Computed values

CsSc12Te15 in P-62m
functional: r²SCAN+rVV10
volume per atom: 31.3 Å³ per atom

Cu2Hg5Ti4Te6S2 in P-3m1
functional: r2SCAN
volume per atom: 24.4 Å³ per atom

TlBiO3 in R-3
functional: vdW-DF3-opt2
volume per atom: 18.9 Å³ per atom

BaRh8Ga6Bi2 in Immm
functional: r2SCAN
volume per atom: 17.9 Å³ per atom

intermetallic CoRu2Pt2Al4 in I4/mmm
functional: r2SCAN
volume per atom: 13.3 Å³ per atom

Ti40CuC15N20 in P-1, no spin
functional: r2SCAN
volume per atom: 10.4 Å³ per atom

GdFe15InSi15O48 in P1
functional: r²SCAN+U
volume per atom: 11.2 Å³ per atom

CuSi2N3 in Cmc2_1
functional: r2SCAN
volume per atom: 9.9 Å³ per atom

LaSi (lanthanum monosilicide) in Cmcm
functional: r2SCAN
volume per atom: 25.8 Å³ per atom
measured: LaSi (Pnma): volume 25.16 Å³/atom (diffraction)

Cs3Ta2As4O12Cl in P-3
functional: r2SCAN
volume per atom: 20.8 Å³ per atom

YSiTe3 in R-3
functional: r2SCAN
volume per atom: 34.9 Å³ per atom

hafnium arsenide (Hf5As4) in Cmce
functional: r2SCAN
volume per atom: 18.9 Å³ per atom

intermetallic Ni3CuZn4 in Pmm2
functional: r2SCAN
volume per atom: 11.8 Å³ per atom

ordered In0.25Ga0.75Te in P3
functional: r²SCAN+rVV10
volume per atom: 33.0 Å³ per atom

cesium lithium sulfide (CsLiS) in P4/nmm
functional: r²SCAN+rVV10
volume per atom: 25.4 Å³ per atom

zinc scandium gallium oxide (Zn2ScGaO5) in P6_3/mmc
functional: r2SCAN
volume per atom: 11.4 Å³ per atom

In2Al4As6H in P1
functional: r²SCAN+rVV10
volume per atom: 22.3 Å³ per atom

Nb3I7 in Cmce
functional: r²SCAN+rVV10
volume per atom: 34.9 Å³ per atom

barium mercury selenide (BaHgSe2) in Pnma
functional: r²SCAN+rVV10
volume per atom: 30.4 Å³ per atom
measured: BaHgSe2 (Pmc21): volume 30.76 Å³/atom (153 K, diffraction)

copper zinc telluride (CuZn32Te32) in R3m
functional: r2SCAN
volume per atom: 28.3 Å³ per atom

CuSc3O6 in Ibca
functional: r2SCAN
volume per atom: 11.5 Å³ per atom

TlCa16Si7O31F in Pm
functional: PBE0
volume per atom: 14.1 Å³ per atom

Ga3BAs4 in Pmn2_1
functional: r2SCAN
volume per atom: 20.1 Å³ per atom

Ti8C3N4 in P1
functional: r2SCAN
volume per atom: 10.4 Å³ per atom

ZnBeS2 in I-42d
functional: HSE06+D3
volume per atom: 16.3 Å³ per atom

La2MgSiO6 in R-3
functional: HSEsol
volume per atom: 10.8 Å³ per atom

kesterite copper zinc silicon sulfide
functional: HSE06
volume per atom: 18.3 Å³ per atom
measured: Cu2ZnSiS4 (Pmn21): volume 18.26 Å³/atom (296 K, diffraction)

Pb7Al16CrSe16S16 in P2
functional: HSEsol
volume per atom: 23.8 Å³ per atom

Cs2NaBiO3 in P213
functional: HSE06
volume per atom: 27.9 Å³ per atom

titanium tantalum nitride (Ti3TaN4) in Pm-3m
functional: r²SCAN+rVV10
volume per atom: 9.8 Å³ per atom

Sc8ZrN9 in I4/mmm
functional: r2SCAN
volume per atom: 11.4 Å³ per atom

CoNi4Cu11 in P4/mmm
functional: r2SCAN
volume per atom: 11.1 Å³ per atom